First-principles data

Formula; Space group; observed; Functional; Atomic volume [Å³/atom]
lanthanum tantalate; I41/a, #88; LaTaO4 (Cmc21): volume = 13.72 Å³/atom (diffraction); r²SCAN; 14